DFT results

half-Heusler ScNiSb in F-43m, uniaxial strain ε = +1.2% along [001]; LDA; volume: 17.8 Å³ per atom
RuWMo2 in Fm-3m; PBE; volume: 15.5 Å³ per atom
Ruddlesden-Popper Ba2SnO4 in I4/mmm; PBEsol; volume: 16.2 Å³ per atom [observed: volume = 16.17 Å³/atom (diffraction)]
Cs2SeCl6 in Fm-3m; PBEsol; volume: 29.9 Å³ per atom [observed: volume = 30.00 Å³/atom (diffraction)]
rock-salt PbTe in Fm-3m; r2SCAN; volume: 34.9 Å³ per atom [observed: volume = 33.61 Å³/atom (298 K, diffraction)]
CuAl3 in I4/mmm; MACE-MPA-0 (machine-learned potential); volume: 15.1 Å³ per atom
Ge3Si in P3m1, -3% biaxial strain in the (0001) plane; PET-OMat-S+D3(BJ) (machine-learned potential); volume: 21.1 Å³ per atom
Cs4ICl3 in Im-3m; PBE; volume: 38.8 Å³ per atom
CsCl-type VMn; PBEsol; volume: 11.4 Å³ per atom [observed: volume = 12.19 Å³/atom (diffraction)]
orthorhombic CaBr2; TPSS; volume: 34.3 Å³ per atom [observed: volume = 32.74 Å³/atom (diffraction)]
perovskite-type YRh3B in Pm-3m; PET-OMAD-S (machine-learned potential); volume: 14.3 Å³ per atom [observed: volume = 14.44 Å³/atom (diffraction)]
TiMoC in P3m1; PBEsol; volume: 12.3 Å³ per atom
SiGe in P-3m1; GFN1-xTB (tight binding); volume: 23.1 Å³ per atom
Cd3SnS4 in P4/mmm; PET-OMAD-S (machine-learned potential); volume: 20.6 Å³ per atom
CsCl-type SbIn in Pm-3m; SevenNet-0 (machine-learned potential); volume: 27.2 Å³ per atom [observed: SbIn (F-43m): volume = 33.85 Å³/atom (diffraction)]
zircon-type LuPO4 in I41/amd; PBEsol; volume: 11.5 Å³ per atom [observed: volume = 11.44 Å³/atom (298 K, diffraction)]
AlWCAs in P3m1; PBEsol; volume: 15.8 Å³ per atom
GeSi3 in Fmm2, uniaxial strain ε = +1% along [100]; SCAN; volume: 21.9 Å³ per atom
CaCu5-type LaCu5; PET-OMat-S (machine-learned potential); volume: 15.9 Å³ per atom
orthorhombic SiS2 in Ibam, biaxial ε∥ = -2.4%, (100) plane; PBE+D3(BJ); volume: 22.8 Å³ per atom [observed: unstrained SiS2 (Ibam): volume = 24.96 Å³/atom (diffraction)]
Na in Im-3m, 6 GPa; revTPSS; volume: 24.9 Å³ per atom [observed: Na (Im-3m) at ambient pressure: volume = 37.98 Å³/atom (78 K, diffraction)]
CsCl-type IrGa; PBEsol; volume: 13.8 Å³ per atom [observed: volume = 13.55 Å³/atom (diffraction)]
MgCdSe2 in P3m1; PET-OMAD-S (machine-learned potential); volume: 27.2 Å³ per atom
ScAuGe in P63mc; PET-OMAD-S (machine-learned potential); volume: 18.2 Å³ per atom [observed: volume = 18.34 Å³/atom (diffraction)]